alpha-SnSe (Pnma), sheet, 1 layer
functional: HSE06@PBE
CBM depth below vacuum: 3.23 eV
expt.: SnSe (orthorhombic (GeS-type, Pnma)): electron affinity 4.03 eV ((100) face, photoemission plus optical absorption)

galena (lead sulfide) (Fm-3m, #225), (110) slab, film thickness 8.5 Å
functional: GGA-PBE
CBM depth below vacuum: 3.25 eV
expt.: PbS (Fm-3m): electron affinity 4.6 eV (300 K)

AlAs, (110) film, about 12 Å thick, with N for the outermost As
functional: r²SCAN
CBM depth below vacuum: 4.47 eV

fluorite calcium fluoride(111) slab, film thickness 12.5 Å
functional: GGA-PBE
CBM depth below vacuum: 1.42 eV